{"compound": "Nb₃Ni", "space_group": "Pm3̄n", "method": "DFT-PBEsol", "Poisson's ratio (Hill average)": 0.312, "longitudinal speed of sound in a polycrystal [km/s]": 5.947, "transverse speed of sound in a polycrystal [km/s]": 3.106, "elastic Debye temperature [K]": 411.5}
{"compound": "Be₂CdPbSe₄", "space_group": "I4̄", "method": "DFT-PBEsol", "mean electron effective mass [electron masses]": 0.33}
{"compound": "VRuBi", "space_group": "F-43m", "method": "DFT-r2SCAN", "volume [Å³ per atom]": 19.3}
{"compound": "alpha-IrV", "system": "-1.2% uniaxial strain along [010]", "method": "DFT-r2SCAN", "remark": "without LO-TO splitting", "highest zone-center phonon frequency [cm⁻¹]": 344}
{"compound": "As₃Ga₂In₂Sb", "space_group": "P4mm", "method": "DFT-r2SCAN", "density of states within about 0.4 eV of the Fermi level [states/eV per atom]": 0.342, "highest zone-centre vibration of the computed cell [cm⁻¹]": 241.0}
{"compound": "Ag₄BC", "space_group": "P4/mmm", "method": "DFT-PBEsol", "lowest optical phonon at the zone centre (negative if imaginary) [cm⁻¹]": -35.04}
{"compound": "B1 GaN", "system": "+4.5% biaxial strain in the (110) plane", "method": "DFT-PBEsol", "energy relative to the unstrained cell [meV/atom]": 57.58, "mean in-plane stress, positive in tension [GPa]": 20.07}
{"compound": "AuLaSe₂", "space_group": "C2/m", "system": "-2% biaxial strain in the (001) plane", "method": "M05-2X", "calculated smallest direct gap [eV]": 4.433}
{"compound": "As₄Se₃", "space_group": "R3̄m", "system": "at 1.5 GPa", "method": "rVV10", "volume [Å³ per atom]": 23.2}
{"compound": "Ga4Te5S", "space_group": "Cm", "method": "DFT-r2SCAN", "mean electronic relative permittivity": 6.894, "long-wavelength refractive index (mean over directions)": 2.626}
{"compound": "MgSe₂", "space_group": "Pnnm", "system": "on the lattice of MgTe2", "method": "DFT-PBEsol", "remark": "doubtful", "mean electronic relative permittivity": 7.522, "long-wavelength refractive index (mean over directions)": 2.743}
{"compound": "BaS2O6", "space_group": "R3", "system": "on the lattice of CaS2O6", "method": "HSE06+D3(BJ)", "lowest optical phonon at the zone centre (negative if imaginary) [cm⁻¹]": 47.59}
{"compound": "AgGeP", "space_group": "R3m", "method": "BEEF-vdW", "bulk modulus [GPa]": 53}
{"compound": "NbPtZn", "space_group": "P6̄m2", "method": "revTPSS", "volume [Å³ per atom]": 15.2}
{"compound": "AlPSe₃", "space_group": "C2/m", "method": "r2SCAN+D3(BJ)", "lowest optical phonon at the zone centre (negative if imaginary) [cm⁻¹]": 41.76}
{"compound": "GeLaNO₂", "space_group": "Imma", "method": "DFT-PBEsol", "formation energy [eV per atom]": -1.96}
{"compound": "CCoCuY₂", "space_group": "P4/mmm", "system": "on the lattice of Y2CoPdC", "method": "rSCAN", "density of states within about 0.2 eV of the Fermi level [states/eV per atom]": 0.371, "largest spin moment on one atom [μB]": 0.000}
{"compound": "Be₂Mg₂OTe₃", "space_group": "P4̄m2", "method": "DFT-PBEsol", "remark": "doubtful", "mean electronic relative permittivity": 7.339, "long-wavelength refractive index (mean over directions)": 2.709}
{"compound": "BaSrTe₂", "space_group": "P4/mmm", "method": "DFT (LDA)", "calculated band gap [eV]": 1.54}
{"compound": "FeGa₂Si", "space_group": "P6₃/mmc", "system": "-2.4% biaxial strain in the (0001) plane", "method": "DFT-r2SCAN", "volume [Å³ per atom]": 13.0}
{"compound": "PSiTa₂", "space_group": "P4mm", "method": "r2SCAN-L", "density of states within about 0.2 eV of the Fermi level [states/eV per atom]": 0.477, "mean Fermi velocity [10⁵ m/s]": 4.381}
{"compound": "CuRh", "space_group": "R3̄m", "method": "DFT-HSE06", "volume [Å³ per atom]": 12.9}
{"compound": "rhombohedral graphite (C)", "space_group": "R3̄m", "system": "+2.25% shear strain between [1-100] and [11-20]", "method": "GFN1-xTB (tight binding)", "energy relative to the unstrained cell [meV/atom]": 5.624, "shear stress [GPa]": 9.379}
{"compound": "NbRh", "space_group": "Pm3̄m", "method": "DFT-HSE06", "volume [Å³ per atom]": 15.8, "measured": "NbRh (P4/mmm): volume 15.38 Å³/atom (diffraction)"}